Calculated properties

r²SCAN run on B11 TiAg (space group P4/nmm), -1.6% uniaxial strain along [110] finished: length of lattice vector a = 2.888 Å, lattice constant c = 8.194 Å, density = 7.572 g/cm³, average distance from each atom to its closest neighbor = 2.828 Å, d_min(Ti–first shell) = 2.769 Å, d_max from Ti to its first coordination shell = 2.950 Å [measured: unstrained TiAg (tP4, P4/nmm): a = 4.11 Å]
GGA-PBEsol run on Fe4Pt6CoNi (space group P4/mmm), at 6 GPa finished: length of lattice vector a = 2.658 Å, lattice constant c = 43.89 Å, density = 16.18 g/cm³, average distance from each atom to its closest neighbor = 2.617 Å, d_min(Ni–first shell) = 2.605 Å, d_max from Ni to its first coordination shell = 2.658 Å
r²SCAN+rVV10 run on CuAlOSe (space group P4/nmm) finished: length of lattice vector a = 3.512 Å, lattice constant c = 8.712 Å, density = 5.734 g/cm³, average distance from each atom to its closest neighbor = 2.208 Å
r²SCAN run on Cs2KNiF6 (space group Fm-3m) finished: length of lattice vector a = 8.910 Å, density = 4.485 g/cm³, average distance from each atom to its closest neighbor = 2.211 Å [measured: a = 8.93 Å (powder)]
r²SCAN run on Mg3Nb2O8 (space group C2/m) finished: length of lattice vector a = 10.47 Å, b lattice parameter = 6.064 Å, lattice constant c = 5.161 Å, density = 4.215 g/cm³, average distance from each atom to its closest neighbor = 1.908 Å, conventional unit-cell parameter β = 111.6 deg
GGA-PBEsol run on Nb7Cr (space group I4/mmm) finished: length of lattice vector a = 4.550 Å, lattice constant c = 12.91 Å, density = 8.723 g/cm³, average distance from each atom to its closest neighbor = 2.771 Å
r²SCAN run on Ru2RhNi2Ga5 (space group R-3m), -1% uniaxial strain along [0001] finished: length of lattice vector a = 4.190 Å, lattice constant c = 25.46 Å, density = 9.923 g/cm³, average distance from each atom to its closest neighbor = 2.498 Å, d_min(Ga–first shell) = 2.466 Å, d_max from Ga to its first coordination shell = 2.985 Å
r²SCAN run on Ti5Ru6 (space group Immm), +1% biaxial strain in the (100) plane finished: length of lattice vector a = 4.242 Å, b lattice parameter = 6.134 Å, lattice constant c = 12.88 Å, density = 8.379 g/cm³, average distance from each atom to its closest neighbor = 2.601 Å, d_min(Ru–first shell) = 2.572 Å
r²SCAN run on Cd3ZnS3Se (space group P4/mmm) finished: length of lattice vector a = 5.460 Å, lattice constant c = 5.401 Å, density = 5.959 g/cm³, average distance from each atom to its closest neighbor = 2.701 Å
GGA-PBEsol run on Co3Pd5 (space group P4/mmm), -1.5% biaxial strain in the (001) plane finished: length of lattice vector a = 2.626 Å, lattice constant c = 15.07 Å, density = 11.33 g/cm³, average distance from each atom to its closest neighbor = 2.586 Å, d_min(Pd–first shell) = 2.577 Å, d_max from Pd to its first coordination shell = 2.802 Å
GGA-PBEsol run on RhCo4Ga5 (space group P4/mmm) finished: length of lattice vector a = 2.888 Å, lattice constant c = 14.23 Å, density = 9.620 g/cm³, average distance from each atom to its closest neighbor = 2.475 Å, d_min(Ga–first shell) = 2.460 Å, d_max from Ga to its first coordination shell = 3.130 Å
HSE run on LaYO3 (space group R-3), at 3 GPa finished: length of lattice vector a = 5.935 Å, lattice constant c = 15.30 Å, density = 5.886 g/cm³, average distance from each atom to its closest neighbor = 2.258 Å, d_min(O–first shell) = 2.236 Å, d_max from O to its first coordination shell = 2.511 Å